Computed values

Formula & Symmetry & System & Theory & Magnetic moment per atom [μB/atom] & measured \\
\hline
FeCl2 & C2/m & on the lattice of MnCl2 & DFT (LDA) & 0.00 & unstrained FeCl2 (R-3m): saturation moment per atom = 1.467 μB (single crystal, in a saturating field, 4.2 K, saturation magnetisation above the metamagnetic transition) \\